DFT results

According to r2SCAN+D3(BJ), C7H16F3NO3S (P-1) (remark: doubtful: the cell isn't fully relaxed) has a calculated band gap of 6.7 eV.
At the PET-OMat-S (machine-learned potential) level, tetragonal Al5Co4Ir (P4/mmm) shows a shear modulus (Hill average) of 105.9 GPa, a Young's modulus (Hill average) of 266.6 GPa, an elastic constant C11 of 279.5 GPa, an elastic constant C12 of 141.9 GPa, an elastic constant C13 of 129.3 GPa and an elastic constant C33 of 295.8 GPa.
At the DFT (PBEsol) level, tetragonal TaZn (P4/nmm) shows a bulk modulus of 142 GPa.
In experiments on CdSe (P63mc), the volume is 28.05 Å³/atom (diffraction). At the HSE06+D3(BJ) level, hexagonal cadmium selenide (CdSe) (P63/mmc) (optimized from the NiAs prototype) shows a volume of 22 Å³/atom.